At the HSE06@PBE level, a 2D form of S1 Se1 W1 shows a theoretical band gap of 2.17 eV.
At the PBE0 level, Ba2 O6 Ti1 Zr1 (P4/mmm, #123) (remark: doubtful: the step to a band edge, which was taken from another method's bands, may not hold here) shows a theoretical band gap of 4.41 eV. Experiment gives Ba2 O6 Ti1 Zr1 (alloy, Pm-3m) a band gap of 3.3 eV (diffuse reflectance).
According to PW91, Cu1 In1 (P4/mmm, #123) (with the lattice vectors of AgIn) has a theoretical band gap of 0.00 eV.
At the PW91 level, PbBi2Te4 (I-4m2) shows a theoretical band gap of 0.00 eV. Measurements on PbBi2Te4 (R-3m) find a band gap of 0.23 eV (an indirect gap, at 17 K, by angle-resolved photoemission, on a single crystal).
At the DFT-r2SCAN level, Ba1 Cu2 O5 Y1 (P4/mmm, #123) (biaxially strained by -2.25% in the (001) plane) shows a theoretical band gap of 0.00 eV.
At the DFT-PBE level, Mo3 Ta1 W3 (Cm, #8) (biaxially strained by +0.5% in the (001) plane) shows a theoretical band gap of 0.00 eV.
According to DFT-PBEsol, Mg1 Sb2 Si1 (P3m1, #156) has a theoretical band gap of 0.00 eV.
At the DFT-PBEsol level, Hf1 Sb2 Zn1 (R3m, #160) shows a theoretical band gap of 0.29 eV.
According to HSE06@PBE, Ag1 Au1 Bi2 K4 (C2/m, #12) (biaxially strained by +0.5% in the (100) plane) has a theoretical band gap of 1.41 eV.
According to HSE06@PBE, InGaSeTe (R3m) (-3% biaxial strain in the (0001) plane) has a theoretical band gap of 1.34 eV.
According to DFT-PBEsol, Al7 Co1 Cu4 Ir4 (Cmm2, #35) has a theoretical band gap of 0.00 eV.
At the DFT-HSE06 level, marcasite FeS2 (Pnnm) (-2% biaxial strain in the (001) plane) shows a theoretical band gap of 2.25 eV.
According to DFT-HSE06, Ge2 O6 Ti1 Zr1 (I4mm, #107) (at a pressure of 5 GPa) has a theoretical band gap of 2.39 eV.
According to PBE0, In3AlSb4 (Cm) (Cm order with 38% unlike pairs) (remark: doubtful: the k-mesh, or the interpolation on it, may be too coarse) has a theoretical band gap of 1.19 eV.
At the HSE06@PBE level, Ge1 S4 Sn1 (P-3m1, #164) (under +1.12% shear between [11-20] and [0001]) shows a theoretical band gap of 1.34 eV.
At the PBEsol0 level, InSc3N4 (Pmm2) shows a theoretical band gap of 3.00 eV.
At the DFT-PBEsol level, Hg4 S1 Se3 (P3m1, #156) (ε_biax = +2.4% in the (0001) plane, all other strains zero) shows a theoretical band gap of 0.00 eV.
According to DFT-r2SCAN, lanthanum yttrium oxide (LaYO₃) (P-3m1, #164) has a theoretical band gap of 4.04 eV.
At the PW91 level, ruthenium dioxide (RuO₂) (P4₂/mnm, #136) (+1% strain applied along the [001] axis) shows a theoretical band gap of 0.00 eV. Measurements on unstrained RuO2 (rutile, P42/mnm) find a band gap of 0 eV (metallic, no gap).
At the DFT-PBE level, a 2D form of Bi1 Sb1 Sn1 Te4 shows a theoretical band gap of 0.70 eV.
At the DFT-PBEsol level, Ge5 N8 Sn1 (Pm, #6) (under +1.8% shear between [001] and [010]) shows a theoretical band gap of 1.56 eV.
According to GW (G₀W₀@PBE), Al2 Ga1 In1 O6 (R3, #146) has a theoretical band gap of 4.82 eV.
According to DFT-PBE, Hf1 N4 Nb2 Zr1 (Pmm2, #25) has a theoretical band gap of 0.00 eV.
According to r2SCANh, 4H-zinc sulfide (P6₃mc, #186) (biaxially strained by -0.75% in the (0001) plane) has a theoretical band gap of 3.54 eV. Experimentally, unstrained ZnS (4H, P63mc) has a band gap of 3.85 eV.